Simulation summary

[MACE-MPA-0 (machine-learned potential)] IrNi₃V₄ in No. 166, pressure: 4.5 GPa: volume = 12.6 Å³ per atom
[HSE06+D3(BJ)] PSbSe in No. 129: volume = 20.7 Å³ per atom
[PET-OMat-S (machine-learned potential)] PuRu₂Si₂ in No. 69, (001) biaxial strain, ε = +1.2% (remark: not the ground state): volume = 17.1 Å³ per atom
[MACE-MPA-0 (machine-learned potential)] Cu₈ScSi₈U₃ in No. 107: volume = 15.6 Å³ per atom
[revTPSS] rock-salt OSr: volume = 17.4 Å³ per atom [measured: volume = 17.01 Å³/atom (diffraction)]
[PBEsol] LiLa2RuO6 in C2/m, -3.6% biaxial strain in the (001) plane: volume = 11.3 Å³ per atom [measured: unstrained LiLa2RuO6 (P21/c): volume = 12.20 Å³/atom (diffraction)]
[PBEsol] N₄Zr₃ in No. 166: volume = 12.1 Å³ per atom [measured: N4Zr3 (I-43d): volume = 10.94 Å³/atom (diffraction)]
[rev-vdW-DF2] AlB₃Ga₂N₆ in No. 189: volume = 12.6 Å³ per atom